Q: What does HSE06 give for Nd3GaO6 (space group Cmc21)?
A: The phonon thermal conductivity along a at 300 K from the BTE with HSE06 force constants is 3.74 W m-1 K-1, the HSE06-BTE κ_l ∥ b at 300 K is 3.05 W m-1 K-1, the phonon thermal conductivity along c at 300 K from Boltzmann transport calculations with the HSE06 hybrid functional is 5.04 W m-1 K-1, the thermal-conductivity-weighted median phonon mean free path at 300 K from HSE06 BTE calculations is 51.5 nm, the κ_L,avg (300 K, isotopically pure, BTE, HSE06) is 3.96 W m-1 K-1 and the relative weight of the four-phonon channel in the scattering of phonons that carry heat, from HSE06-based Boltzmann transport at 300 K is 5.7 %.

Q: What does HSE06 give for AlZn2CuTe4 (space group I-42m)?
A: The phonon thermal conductivity along a at 300 K from the BTE with HSE06 force constants is 9.98 W m-1 K-1, the HSE06-BTE κ_l ∥ b at 300 K is 9.98 W m-1 K-1, the phonon thermal conductivity along c at 300 K from Boltzmann transport calculations with the HSE06 hybrid functional is 9.94 W m-1 K-1, the thermal-conductivity-weighted median phonon mean free path at 300 K from HSE06 BTE calculations is 194.1 nm, the κ_L,avg (300 K, isotopically pure, BTE, HSE06) is 10.19 W m-1 K-1 and the relative weight of the four-phonon channel in the scattering of phonons that carry heat, from HSE06-based Boltzmann transport at 300 K is 15.2 %.

Q: What does HSE06 give for Sc2CaO4 (space group Pnma)?
A: The phonon thermal conductivity along a at 300 K from the BTE with HSE06 force constants is 4.64 W m-1 K-1, the HSE06-BTE κ_l ∥ b at 300 K is 11.02 W m-1 K-1, the phonon thermal conductivity along c at 300 K from Boltzmann transport calculations with the HSE06 hybrid functional is 4.64 W m-1 K-1, the thermal-conductivity-weighted median phonon mean free path at 300 K from HSE06 BTE calculations is 19.6 nm, the κ_L,avg (300 K, isotopically pure, BTE, HSE06) is 6.80 W m-1 K-1 and the relative weight of the four-phonon channel in the scattering of phonons that carry heat, from HSE06-based Boltzmann transport at 300 K is 10.0 %.

Measurements on Hf3Ni3Sb4 (I-43d) find a thermal conductivity of 2.7 W/(m K) (polycrystal, 295 K, measured total thermal conductivity).
Task: estimate the HSE06 result for Hf3Ni3Sb4 (space group I-43d).
Answer: phonon thermal conductivity along a at 300 K from the BTE with HSE06 force constants 3.13 W m-1 K-1, HSE06-BTE κ_l ∥ b at 300 K 3.13 W m-1 K-1, phonon thermal conductivity along c at 300 K from Boltzmann transport calculations with the HSE06 hybrid functional 3.13 W m-1 K-1, thermal-conductivity-weighted median phonon mean free path at 300 K from HSE06 BTE calculations 43.0 nm, κ_L,avg (300 K, isotopically pure, BTE, HSE06) 3.32 W m-1 K-1 and relative weight of the four-phonon channel in the scattering of phonons that carry heat, from HSE06-based Boltzmann transport at 300 K 3.3 %

Task: estimate the HSE06 result for ZrCuSiAs-type ZnLaAsO.
Answer: phonon thermal conductivity along a at 300 K from the BTE with HSE06 force constants 7.82 W m-1 K-1, HSE06-BTE κ_l ∥ b at 300 K 7.82 W m-1 K-1, phonon thermal conductivity along c at 300 K from Boltzmann transport calculations with the HSE06 hybrid functional 3.03 W m-1 K-1, thermal-conductivity-weighted median phonon mean free path at 300 K from HSE06 BTE calculations 20.5 nm, κ_L,avg (300 K, isotopically pure, BTE, HSE06) 6.27 W m-1 K-1 and relative weight of the four-phonon channel in the scattering of phonons that carry heat, from HSE06-based Boltzmann transport at 300 K 6.9 %

Q: What does HSE06 give for double perovskite WMnBa2O6 (space group Fm-3m) (remark: without scattering by spins)?
A: The phonon thermal conductivity along a at 300 K from the BTE with HSE06 force constants is 3.77 W m-1 K-1, the HSE06-BTE κ_l ∥ b at 300 K is 3.77 W m-1 K-1, the phonon thermal conductivity along c at 300 K from Boltzmann transport calculations with the HSE06 hybrid functional is 3.77 W m-1 K-1, the κ_L,avg (300 K, isotopically pure, BTE, HSE06) is 3.78 W m-1 K-1 and the phonon thermal conductivity in the direction of highest conductivity at 300 K from HSE06 Boltzmann transport calculations is 3.77 W m-1 K-1.

Task: estimate the HSE06 result for AlGa2As3 (space group I-4m2).
Answer: phonon thermal conductivity along a at 300 K from the BTE with HSE06 force constants 40.25 W m-1 K-1, HSE06-BTE κ_l ∥ b at 300 K 40.25 W m-1 K-1, phonon thermal conductivity along c at 300 K from Boltzmann transport calculations with the HSE06 hybrid functional 29.38 W m-1 K-1, thermal-conductivity-weighted median phonon mean free path at 300 K from HSE06 BTE calculations 391.6 nm, κ_L,avg (300 K, isotopically pure, BTE, HSE06) 37.23 W m-1 K-1 and relative weight of the four-phonon channel in the scattering of phonons that carry heat, from HSE06-based Boltzmann transport at 300 K 9.5 %

Q: What does HSE06 give for Be2MgTe3 (space group Cc)?
A: The phonon thermal conductivity along a at 300 K from the BTE with HSE06 force constants is 16.72 W m-1 K-1, the HSE06-BTE κ_l ∥ b at 300 K is 15.42 W m-1 K-1, the phonon thermal conductivity along c at 300 K from Boltzmann transport calculations with the HSE06 hybrid functional is 16.40 W m-1 K-1, the thermal-conductivity-weighted median phonon mean free path at 300 K from HSE06 BTE calculations is 131.5 nm, the κ_L,avg (300 K, isotopically pure, BTE, HSE06) is 18.68 W m-1 K-1 and the relative weight of the four-phonon channel in the scattering of phonons that carry heat, from HSE06-based Boltzmann transport at 300 K is 10.2 %.

Q: What does HSE06 give for sulvanite-type Cu3VTe4 (space group P-43m)?
A: The phonon thermal conductivity along a at 300 K from the BTE with HSE06 force constants is 5.28 W m-1 K-1, the HSE06-BTE κ_l ∥ b at 300 K is 5.28 W m-1 K-1, the phonon thermal conductivity along c at 300 K from Boltzmann transport calculations with the HSE06 hybrid functional is 5.28 W m-1 K-1, the thermal-conductivity-weighted median phonon mean free path at 300 K from HSE06 BTE calculations is 78.5 nm, the κ_L,avg (300 K, isotopically pure, BTE, HSE06) is 5.38 W m-1 K-1 and the relative weight of the four-phonon channel in the scattering of phonons that carry heat, from HSE06-based Boltzmann transport at 300 K is 15.6 %.

Task: estimate the HSE06 result for Ni3LiO4 (space group C2/m) (remark: without scattering by spins).
Answer: phonon thermal conductivity along a at 300 K from the BTE with HSE06 force constants 8.56 W m-1 K-1, HSE06-BTE κ_l ∥ b at 300 K 10.00 W m-1 K-1, phonon thermal conductivity along c at 300 K from Boltzmann transport calculations with the HSE06 hybrid functional 10.78 W m-1 K-1, κ_L,avg (300 K, isotopically pure, BTE, HSE06) 9.80 W m-1 K-1 and phonon thermal conductivity in the direction of highest conductivity at 300 K from HSE06 Boltzmann transport calculations 11.11 W m-1 K-1

Task: estimate the HSE06 result for MnCd2Te3 (space group P3m1) (remark: without scattering by spins).
Answer: phonon thermal conductivity along a at 300 K from the BTE with HSE06 force constants 6.25 W m-1 K-1, HSE06-BTE κ_l ∥ b at 300 K 6.25 W m-1 K-1, phonon thermal conductivity along c at 300 K from Boltzmann transport calculations with the HSE06 hybrid functional 5.40 W m-1 K-1, κ_L,avg (300 K, isotopically pure, BTE, HSE06) 6.05 W m-1 K-1 and phonon thermal conductivity in the direction of highest conductivity at 300 K from HSE06 Boltzmann transport calculations 6.25 W m-1 K-1

Task: estimate the HSE06 result for MgSb4O9 (space group P2/c).
Answer: phonon thermal conductivity along a at 300 K from the BTE with HSE06 force constants 4.34 W m-1 K-1, HSE06-BTE κ_l ∥ b at 300 K 4.93 W m-1 K-1, phonon thermal conductivity along c at 300 K from Boltzmann transport calculations with the HSE06 hybrid functional 6.58 W m-1 K-1, thermal-conductivity-weighted median phonon mean free path at 300 K from HSE06 BTE calculations 65.8 nm, κ_L,avg (300 K, isotopically pure, BTE, HSE06) 5.13 W m-1 K-1 and relative weight of the four-phonon channel in the scattering of phonons that carry heat, from HSE06-based Boltzmann transport at 300 K 6.0 %